{"compound": "α-Cu2As2O7", "method": "r²SCAN+U", "incompressibility [GPa]": 77}
{"compound": "Mg8CuAs6", "space_group": "P31m", "method": "r2SCAN", "incompressibility [GPa]": 59}
{"compound": "CdGaAlSnP4", "space_group": "I-4", "method": "r2SCAN", "incompressibility [GPa]": 77}
{"compound": "Na3FeAs2 (sodium iron arsenide)", "space_group": "Ibam", "method": "r2SCAN", "incompressibility [GPa]": 29}
{"compound": "AlOsO4 (aluminum osmium oxide)", "space_group": "Cmmm", "method": "r2SCAN", "incompressibility [GPa]": 241}
{"compound": "TiWO4", "space_group": "C2/m", "method": "r2SCAN", "incompressibility [GPa]": 240}
{"compound": "Cr2CAs", "space_group": "P63/mmc", "method": "r2SCAN", "incompressibility [GPa]": 168}
{"compound": "Sc2CrFeC4 (scandium chromium iron carbide)", "space_group": "P-6m2", "method": "r2SCAN", "incompressibility [GPa]": 183}
{"compound": "Fe6In7GaO21 (iron indium gallium oxide)", "space_group": "Pm", "method": "r²SCAN+U", "incompressibility [GPa]": 189}
{"compound": "Ti2Cr2GaC3", "space_group": "P63/mmc", "method": "PBEsol", "incompressibility [GPa]": 202}
{"compound": "orthorhombic BaSi2", "method": "r²SCAN+rVV10", "incompressibility [GPa]": 36, "experimental value": "bulk modulus = 27.94 GPa (powder, high-pressure X-ray diffraction)"}
{"compound": "BiRu2O6 (bismuth ruthenium oxide)", "space_group": "P-31m", "method": "r2SCAN", "incompressibility [GPa]": 145}
{"compound": "W3CrPt8", "space_group": "Cmmm", "method": "r2SCAN", "incompressibility [GPa]": 286}
{"compound": "Ca2Bi2(PO4)3Cl", "space_group": "P1", "method": "r2SCAN", "incompressibility [GPa]": 64}
{"compound": "MnMoO(PO4)", "space_group": "C2/c", "method": "r2SCAN", "incompressibility [GPa]": 155}
{"compound": "intermetallic Fe5Co2Al7", "space_group": "P4/mmm", "method": "r2SCAN", "incompressibility [GPa]": 147}